DFT results

| compound | symmetry | system | functional | result | experimental value |
|---|---|---|---|---|---|
| CaF2-type PtGa2 | - | - | r2SCAN | near-Fermi-level density of states (DOS, window half-width ≈ 0.2 eV) 0.356 states/eV per atom; mean carrier speed at the Fermi energy 11.32 10⁵ m/s; Hill-averaged shear modulus G_H 20.15 GPa; isotropic Young's modulus in the Voigt–Reuss–Hill (VRH) scheme 57.58 GPa; C11 155.2 GPa; C12 125.0 GPa | - |
| tetragonal La2NiAl8 | P4/mmm | shear strain of +1.12% between the [001] and [110] directions | SevenNet-0 (machine-learned potential) | strain energy 7.858 meV/atom; shear stress 0.350 GPa | - |
| Ca3Mn2O7 | Cmc21 | -1.5% uniaxial strain along [001] | mBJ | calculated bandgap energy 1.86 eV | unstrained Ca3Mn2O7 (Cmc21): band gap = 1.29 eV (polycrystal, 295 K, diffuse reflectance) |
| HfV4C3 | P63/mmc | at 5 GPa | rSCAN | calculated bandgap energy 0.00 eV | - |
| Hf2SnO6 | P-3m1 | - | PBEsol | mean atomic volume 10.8 A^3/atom | - |
| trigonal TaWSSe3 | P3m1 | biaxial ε_∥ = -0.75%, (0001) plane | PBE+D3(BJ) | mean atomic volume 19.7 A^3/atom | - |
| Sc3Ga2AlN6 | P3m1 | - | PET-MAD-S 1.6 (machine-learned potential) | mean atomic volume 12.7 A^3/atom | - |
| Cs2Ge2Br3I3 | Cm | -3.6% biaxial strain in the (001) plane | GW (G0W0 from PBE) | calculated bandgap energy 0.18 eV | - |